Calculations on tin telluride (SnTe) (space group P2₁3) with r²SCAN yield a volume of 34.4 Å³ per atom. As measured, SnTe (Fm-3m) has a volume of 31.55 Å³/atom (diffraction). Calculations on sodium yttrium fluoride (NaYF₄) (space group I4₁/amd) with r²SCAN yield a volume of 13.0 Å³ per atom.